We ran GGA-PBEsol on WCu₄ in R3̄m and found that its volume is 12.5 Å³ per atom.

We ran CAM-B3LYP on AgIn₄AlSe₈ in P4̄2m and found that its volume is 29.4 Å³ per atom.

When TaHfMoRh in P4mm is calculated with GGA-PBEsol, the volume is 16.6 Å³ per atom.

When MgCd₃S₃Te in Pmn2₁ is calculated with r2SCAN+D4, the volume is 26.6 Å³ per atom.

We ran r²SCAN on insizwaite (PtBi₂) and found that its volume is 25.8 Å³ per atom. In the lab, PtBi2 (Pa-3) shows a volume of 25.09 Å³/atom (diffraction).

We ran mBEEF on Y2Pt2In in Immm and found that its volume is 21.8 Å³ per atom.

When ZrVBr₆ in P3̄1m (at 1.5 gigapascals) is calculated with r2SCAN+D3(BJ), the volume is 27.8 Å³ per atom.

When HgZnSeTe in Cc is calculated with r²SCAN, the volume is 28.7 Å³ per atom.

When CsLiCu2Br4 in I222 (-1% uniaxial strain along [100]) is calculated with r²SCAN, the volume is 32.2 Å³ per atom.

When Zr₄GaN₂S in P6̄m2 is calculated with GGA-PBEsol, the volume is 15.1 Å³ per atom.

When FeMn3Al2 in P4/mmm is calculated with r2SCAN+rVV10, the volume is 13.3 Å³ per atom.

We ran LDA on CaAgAs in P6₃mc and found that its volume is 20.3 Å³ per atom. As measured, CaAgAs (P-62m) has a volume of 21.32 Å³/atom (diffraction).

We ran GGA-PBEsol on wurtzite ZnTe in P63mc (-1.2% biaxial strain in the (10-10) plane) and found that its volume is 27.5 Å³ per atom. When unstrained ZnTe (P63mc) is measured, the volume is 27.59 Å³/atom (diffraction).

We ran r2SCAN+SOC on K₂SrTa₂O₇ in I4/mmm (at 6 gigapascals) and found that its volume is 13.7 Å³ per atom. When K2SrTa2O7 (I4/mmm) at ambient pressure is measured, the volume is 14.42 Å³/atom (diffraction).

When CsRhTe₂ in R3̄m is calculated with r²SCAN, the volume is 31.1 Å³ per atom.

We ran HSE on Cu₃Sn₄ in C2/m and found that its volume is 20.4 Å³ per atom.

We ran HSE on PdAu₂Cu₉ in P3̄m1 and found that its volume is 13.2 Å³ per atom.

When In₄NP₂As in R3m (at 4 gigapascals) is calculated with r²SCAN, the volume is 22.6 Å³ per atom.

We ran GGA-PBEsol on Sc₄Au₃ in R3̄m and found that its volume is 20.7 Å³ per atom.

We ran PET-OMat-S (machine-learned potential) on Co₂Fe in C2/c and found that its volume is 11.1 Å³ per atom.

We ran r²SCAN on EuRuIrGe₂ in F222 and found that its volume is 18.4 Å³ per atom.

When CeCoGe₃ in Fmm2 is calculated with GGA-PBEsol, the volume is 17.4 Å³ per atom. In the lab, CeCoGe3 (I4mm) shows a volume of 18.34 Å³/atom (diffraction).

We ran GGA-PBEsol on MnFe₂Pt in R3̄m (remark: not the ground state) and found that its volume is 12.9 Å³ per atom.

When HgZn₂Se₃ in C2 is calculated with PET-OMat-S (machine-learned potential), the volume is 23.5 Å³ per atom.